{"formula": "CGe3", "sg": "#115", "xc": "r2SCAN", "mean density of states in a window of roughly ±0.2 eV centred on EF [states/eV per atom]": 0.059}
{"formula": "LaAl", "sg": "#221", "case": "constrained to the YAl lattice", "xc": "vdW-DF-C09", "mean density of states in a window of roughly ±0.2 eV centred on EF [states/eV per atom]": 0.437, "Fermi velocity averaged over the Fermi surface [10⁵ m/s]": 4.589}
{"formula": "RhPt2Cu", "sg": "#47", "case": "constrained to the CoPt2Cu lattice", "xc": "rev-vdW-DF2+SOC", "mean density of states in a window of roughly ±0.2 eV centred on EF [states/eV per atom]": 1.161}
{"formula": "LaPtPdAu", "sg": "Pmmm", "xc": "LDA", "mean density of states in a window of roughly ±0.2 eV centred on EF [states/eV per atom]": 0.251, "Fermi velocity averaged over the Fermi surface [10⁵ m/s]": 4.915}
{"formula": "Ti2MoAlN2", "sg": "#44", "case": "at a pressure of 4 GPa", "xc": "HSE06", "mean density of states in a window of roughly ±0.2 eV centred on EF [states/eV per atom]": 0.390}
{"formula": "Ba2SrCd2", "sg": "#164", "case": "constrained to the Ba2SrIn2 lattice", "xc": "vdW-DF3-opt2", "mean density of states in a window of roughly ±0.2 eV centred on EF [states/eV per atom]": 1.262}
{"formula": "Ni2AgGa2", "sg": "#164", "case": "constrained to the Pt2AgGa2 lattice", "xc": "LDA (VWN)", "mean density of states in a window of roughly ±0.2 eV centred on EF [states/eV per atom]": 0.561}
{"formula": "HfTiNbN3", "sg": "#107", "case": "at a pressure of 1.5 GPa", "xc": "PBEsol", "mean density of states in a window of roughly ±0.2 eV centred on EF [states/eV per atom]": 0.379}
{"formula": "MgPtAl5", "sg": "#123", "xc": "r2SCAN", "mean density of states in a window of roughly ±0.2 eV centred on EF [states/eV per atom]": 0.312}
{"formula": "LaYSn2", "sg": "#123", "case": "constrained to the LaYAl2 lattice", "xc": "rMS-RPBEl", "mean density of states in a window of roughly ±0.2 eV centred on EF [states/eV per atom]": 1.292, "Fermi velocity averaged over the Fermi surface [10⁵ m/s]": 3.270}
{"formula": "bcc Na", "case": "-1.5% equibiaxial strain in (111)", "experiment": "unstrained Na (Im-3m): plasma energy 5.91 eV (from optical plasma edge, core polarisation neglected), plasma energy 5.7 eV (by fitting optical data); unstrained Na (bcc, Im-3m): plasma energy 5.71 eV (optical)", "xc": "r2SCAN+D3(BJ)-ATM", "mean density of states in a window of roughly ±0.2 eV centred on EF [states/eV per atom]": 0.430, "Fermi velocity averaged over the Fermi surface [10⁵ m/s]": 11.32, "free-carrier plasma energy averaged over all directions [eV]": 6.260, "Drude plasma frequency for light polarized in the basal plane [eV]": 6.264, "intraband plasma frequency ωp (E ∥ c) [eV]": 6.250, "orientationally averaged ρλ figure of merit [10⁻¹⁶ Ω m²]": 13.79}
{"formula": "V2Co3Ni", "sg": "#65", "case": "at a pressure of 10 GPa", "xc": "PBEsol", "mean density of states in a window of roughly ±0.2 eV centred on EF [states/eV per atom]": 1.116}